Computed values

vacancy-ordered double perovskite rubidium hexabromostannate(IV) [Fm-3m, No. 225], r2SCAN+rVV10 optimized structure; TASK; theoretical least direct gap 2.24 eV
chalcopyrite cadmium germanium diphosphide; revPBE+D3; static dielectric constant 14; vs experiment: static permittivity 12.02 (chalcopyrite)
Rb2CO3 [P21/c]; r2SCAN meta-GGA; theoretical band gap 4.1 eV
ilmenite-type sodium metabismuthate; vdW-DF3-opt2; volume 15 Å³ per atom; vs experiment: volume 14.31 Å³/atom (diffraction)
β-iron monoboride [Pnma, No. 62]; revPBE; magnetic moment 0.6 μB per atom; vs experiment: saturation moment per atom 0.56 μB (extrapolated to 0 K)
InYBa2Se5 [Cmc21, No. 36]; HSE06 hybrid DFT; formation energy -1.9 eV per atom
Co3Sn2S2 [R-3m]; r2SCAN+rVV10; longitudinal speed of sound 5.28 km/s; transverse speed of sound 2.99 km/s; Debye temperature 398 K
L21 GaVNi2; DFT-LDA; lattice constant a 5.663 Å; vs experiment: a = 5.806 Å (diffraction)
Ti2Sm2O5S2 [I4/mmm, No. 139]; r2SCAN+D4; volume 15 Å³ per atom; vs experiment: volume 15.22 Å³/atom (diffraction)
lawsonite (CaAl2Si2O7(OH)2·H2O) [Cmcm, No. 63]; PBE0; volume 9 Å³ per atom; vs experiment: volume 8.88 Å³/atom (295 K, diffraction)
FeO [Fm-3m], on the r2SCAN+U structure; PBE0; theoretical least direct gap 3.38 eV
CdGdCsSe3 [Cmcm, No. 63], r2SCAN+rVV10 optimized structure; HSE06 hybrid DFT; theoretical least direct gap 3.11 eV; vs experiment: band gap 2.54 eV (single crystal, (001) face)